Computed values

Task: estimate the r2SCAN meta-GGA result for Al4RhLaSi2 (space group P4/mmm).
Answer: electron-phonon coupling strength 0.45, partial λ of the lowest three phonon branches relative to λ_tot 32 %, superconducting transition temperature 0.75 K, T_c^aniso 0.92 K, Tc (McMillan) 0.93 K and Allen-Dynes superconducting critical temperature 0.94 K

Task: estimate the r2SCAN meta-GGA result for huntite-type TbAl3B4O12.
Answer: highest linear electro-optical (Pockels) coefficient 1.43 pm/V, largest EO figure of merit n³r 8.06 pm/V and highest n³r normalized by the relative permittivity in the field direction 0.83 pm/V

Q: What does r2SCAN meta-GGA give for Ag2YF5 (space group Pnma)?
A: The phonon free energy at 50 K is 36 meV per atom, the phonon free energy at 100 K is 32 meV per atom, the phonon free energy at 200 K is 13 meV per atom, the phonon free energy at 298 K is -16 meV per atom, the phonon free energy at 600 K is -147 meV per atom and the phonon free energy at 1000 K is -379 meV per atom.

Task: estimate the r2SCAN meta-GGA result for IrSi3P2 (space group P1).
Answer: Kurtz–Perry effective second-harmonic generation coefficient d_KP 57.8 pm/V, maximum SHG coefficient d for parallel pump and harmonic polarizations 125 pm/V and nonlinear optical Miller delta δ_M 0.020 pm/V

Q: What does r2SCAN meta-GGA give for half-Heusler CoTiAs?
A: The electron polaron coupling constant α is 0.597, the polaron binding energy for electrons is 27 meV, the m*_pol (electron) is 2.8 m₀ and the average LO phonon energy is 45 meV.

Q: What does r2SCAN+U and HSE06 give for Fe8MnZn3O16 (space group P-4m2)?
A: The C11 is 291 GPa, the C12 is 106 GPa, the C13 is 148 GPa, the C33 is 251 GPa, the C44 is 91.4 GPa and the C66 is 50.2 GPa.

Q: What does PBEsol + spin-orbit coupling give for TaYB4 (space group P6/mmm)?
A: The TCR at 300 K is 0.50 % per K, the electrical resistivity at 77 K is 0.63 μΩ-cm, the 8 nm wire resistivity at 300 K along the best of three axes is 24 μΩ-cm, the current-weighted carrier mean free path ℓ (300 K) is 25 nm, the Drude relaxation time at 300 K is 30 fs and the electronic thermal conductivity κ_e at 300 K estimated using the Wiedemann-Franz law is 86 W/mK.

Task: estimate the r2SCAN+rVV10 result for CdGdCsTe3 (space group Cmcm).
Answer: average volume per atom 37 Å³ per atom
Experiment gives CdGdCsTe3 (Cmcm) a volume of 37.29 Å³/atom (293 K, diffraction).

Task: estimate the r2SCAN + spin-orbit coupling result for electrons in the conduction band of Ta2Ba2O7 (space group C2/m).
Answer: peak τ-scaled power factor σS²/τ at 300 K 3.1 ×10¹⁰ W/(m K² s), peak τ-scaled power factor σS²/τ at 600 K 8.3 ×10¹⁰ W/(m K² s) and peak τ-scaled power factor σS²/τ at 900 K 14 ×10¹⁰ W/(m K² s)

Task: estimate the r2SCAN meta-GGA result for Pb2CuB2O6 (space group P21/c) (at 300 kelvin).
Answer: cubic-to-harmonic force ratio in percent at classical thermal displacements 14, percent of heat-carrying phonon scattering due to four-phonon processes 15 and wave-like tunneling share of κ_L in percent 23

Q: What does r2SCAN+rVV10 give for K2GeAs2 (space group Ibam)?
A: The root mean square displacement (RMSD) of As along the crystallographic a axis at 298 K is 0.143 Å, the root-mean-square displacement of arsenic atoms along b at 298 K is 0.137 Å and the root-mean-square displacement of arsenic along the c axis at 298 K is 0.121 Å.

Q: What does r2SCAN meta-GGA give for M'-TaLuO4 (space group P2/c) (remark: without LO-TO splitting)?
A: The highest-frequency Γ mode without LO–TO splitting is 821 cm⁻¹.

Q: What does r2SCAN meta-GGA give for SnMgCu2Se4 (space group I-42m) (at 300 kelvin)?
A: The lattice component of thermal conductivity (κ_l) is 4.7 W/mK, the lattice thermal conductivity κ_pure of isotopically pure material is 4.8 W/mK, the lattice thermal conductivity at a grain size of 100 nm is 2.0 W/mK, the lattice thermal diffusivity α_L is 2.9 mm²/s, the constant-volume volumetric heat capacity ρc_v is 1.64 MJ/(m³ K) and the heat-capacity-weighted anharmonic phonon linewidth as a percentage of frequency is 2.7.

Q: What does HSE06 + spin-orbit coupling give for electrons in Ca4GeP4 (space group P42/nmc)?
A: The 600 K Seebeck coefficient when doped to 1e+18 carriers per cubic centimeter is -496 uV/K, the 600 K Seebeck coefficient when doped to 1e+19 carriers per cubic centimeter is -301 uV/K and the 600 K Seebeck coefficient when doped to 1e+20 carriers per cubic centimeter is -126 uV/K.

Q: What does r2SCAN meta-GGA give for Ni3Ta2S8 (space group Pbam) (at 300 kelvin)?
A: The lattice thermal conductivity κ_L in the a direction is 7.1 W/mK, the phonon thermal conductivity along b is 4.7 W/mK and the c-axis lattice thermal conductivity is 38 W/mK.

Q: What does r2SCAN+U give for Ni3TeO6 (space group R3)?
A: The specific heat at constant volume at 298 K is 0.468 J g⁻¹ K⁻¹.